Calculated properties

triclinic C₁₅H₁₀O₂ in No. 2, at 2 GPa by HSE06+D3(BJ) -> calculated smallest direct gap 2.327 eV
triclinic C₈H₁₄O₄ in No. 1, at 2 GPa by rVV10 -> calculated smallest direct gap 5.020 eV
trigonal LaLuAl₂O₆ in No. 164 by TASK -> calculated smallest direct gap 5.614 eV
cubic SiO₂ in No. 230 by DD-PBE0 -> calculated smallest direct gap 10.63 eV [lab value: SiO2 (P42/mnm): optical gap = 8.75 eV (single crystal, 290 K, optical absorption threshold)]
trigonal Tl₂Te in No. 164, +1.5% biaxial strain in the (0001) plane by HSE06 -> calculated smallest direct gap 1.036 eV, ΔE vs. the undeformed cell 1.766 meV atom⁻¹, average in-plane stress (tensile positive) 0.396 GPa
BaSrTi2Sn4O12 in I4mm by r2SCAN -> calculated smallest direct gap 1.914 eV
tetradymite-type Bi₂Te₂Se in No. 166, -1.5% uniaxial strain along [1-100] by HSE06+D3 -> calculated smallest direct gap 0.684 eV, ΔE vs. the undeformed cell 1.346 meV atom⁻¹, tension-positive uniaxial stress -0.866 GPa [lab value: Bi2Te2Se (R-3m): band gap = 0.3 eV (n-type)]
MgZn2HgSTe3 in Pm by PBEsol -> calculated smallest direct gap 0.252 eV
monoclinic C₂₂H₁₇N in No. 5, at 1 GPa by rVV10 -> calculated smallest direct gap 2.671 eV
triclinic C₁₆H₃₀Si₂ in No. 2 by sX-LDA -> calculated smallest direct gap 4.583 eV, hole conductivity effective mass (directional harmonic mean) 3.755 m₀
orthorhombic MoW₃Te₈ in No. 44, +2% biaxial strain in the (010) plane, other dimensions held by rev-vdW-DF2 -> calculated smallest direct gap 0.817 eV
trigonal Sb₄TeSe₃Cl₄ in No. 156, -2.4% biaxial strain in the (0001) plane, other dimensions held by DD-RSH-CAM -> calculated smallest direct gap 1.768 eV